[PBE+D3(BJ)] ZnGeN2 (P-6m2): volume per atom = 12.9 Å^3/atom [experiment: ZnGeN2 (Pna21): volume = 11.40 Å³/atom (diffraction)]
[PBE+D3] PbHgSSe (Pmm2), at 3 GPa: volume per atom = 24.0 Å^3/atom
[PET-OMat-S (machine-learned potential)] Al2AsSb (P3m1): volume per atom = 26.8 Å^3/atom
[PET-OMat-S (machine-learned potential)] ordered Ge1.5Si1.5N4 (R3): volume per atom = 10.7 Å^3/atom
[GFN1-xTB (tight binding)] wurtzite GaAs (P6_3mc): volume per atom = 24.1 Å^3/atom [experiment: GaAs (F-43m): volume = 22.59 Å³/atom (diffraction)]
[DFT (PBEsol)] W2MoSi6 (C222), -1% biaxial strain in the (010) plane: volume per atom = 13.1 Å^3/atom
[rigid-ion Morse (force field)] Ba3ZrTi2O9 (P4/mmm): volume per atom = 13.5 Å^3/atom
[DFT (PBE)] Sb4Si3O12 (I-43d): volume per atom = 15.0 Å^3/atom